Heusler TiNi2Ga [Fm-3m] by SevenNet-0 (machine-learned potential) => average volume per atom 12.7 Å³ per atom; vs experiment: volume 12.71 Å³/atom (diffraction)